Benchmark for C6H2O2Cl4·3H2O (P-1)

Volume
- expt.: 11.63 Å³/atom (115 K, diffraction)
- calculated, r²SCAN+rVV10: 11.1 Å³/atom